With r²SCAN, we obtain for the (11-1) surface of TaNb38O40 (P1) a surface energy per unit area of 1.9 J m⁻².
Calculations on SnMo$_2$O$_8$ (P$\bar{3}$m1, no. 164) with r²SCAN yield a formation energy from the elements of -2.0 eV atom⁻¹.
With r2SCAN+rVV10, we obtain for rock-salt SrSe a magnetic moment per atom of 0.0 μ_B/atom.
Calculations on Ti$_2$AgC (P$\bar{3}$m1, no. 164) with r²SCAN yield a bulk modulus K of 129 GPa.
With r²SCAN, we obtain for Zr12PdC8Sb8 (R-3m) a formation energy from the elements of -0.8 eV atom⁻¹.
Calculations on ordered GeSe$_{0.5}$S$_{0.5}$ (Pmn2$_1$, no. 31) with HSE06 yield a calculated minimum direct energy gap of 1.61 eV and a calculated band gap in the presence of spin-orbit coupling of 1.49 eV. Measurements on GeSe0.5S0.5 (alloy, Pnma) find a smallest direct gap of 1.38 eV (polarised absorption and photoreflectance) and a band gap of 1.38 eV (polarised absorption and photoreflectance).
With HSEsol, we obtain for CuInTe2 (I-42d) a calculated minimum direct energy gap of 1.05 eV and a ρ of 6.11 g/cm^3. When it is measured, the band gap is 0.95 eV and the density is 6 g/cm³ (chalcopyrite).
Calculations on BaTiTeO$_6$ (P$\bar{3}$1c, no. 163) with r²SCAN yield a magnetic moment per atom of 0.0 μ_B/atom.